r²SCAN predicts that the yttrium gallium oxide Y₃GaO₆ [Cmc2₁] has a cell length a of 8.850 Å, a lattice parameter b of 11.10 Å, a cell parameter along the c axis of 5.408 Å, a density of 5.407 g/cm^3, an average nearest-neighbor distance ⟨dNN⟩ of 2.034 Å and a distance from yttrium to the closest atom in its first coordination shell of 2.194 Å. In the lab, it shows a = 8.843, b = 11.098, c = 5.398 Å (powder, 295 K, X-ray diffraction, on the paper's own axes).
r²SCAN predicts that the Nb-W compound Nb₁₁W [Immm] (at p = 20 GPa) has a cell length a of 4.515 Å, a lattice parameter b of 9.017 Å, a cell parameter along the c axis of 9.571 Å, a density of 10.28 g/cm^3, an average nearest-neighbor distance ⟨dNN⟩ of 2.744 Å and a distance from tungsten to the closest atom in its first coordination shell of 2.734 Å.
r²SCAN predicts that β-Li₃TaO₄ (at p = 10 GPa) has a cell length a of 8.231 Å, a lattice parameter b of 8.249 Å, a cell parameter along the c axis of 9.094 Å, a density of 6.434 g/cm^3, an average nearest-neighbor distance ⟨dNN⟩ of 1.943 Å and a distance from oxygen to the closest atom in its first coordination shell of 1.872 Å. In experiments on Li3TaO4 (C2/c), a = 8.508, b = 8.516, c = 9.338 Å (diffraction, on the paper's own axes).
HSE gives the rubidium calcium bromide Rb₂CaBr₄ [I4/mmm] a cell length a of 5.674 Å, a cell parameter along the c axis of 17.41 Å, a density of 3.144 g/cm^3 and an average nearest-neighbor distance ⟨dNN⟩ of 3.002 Å.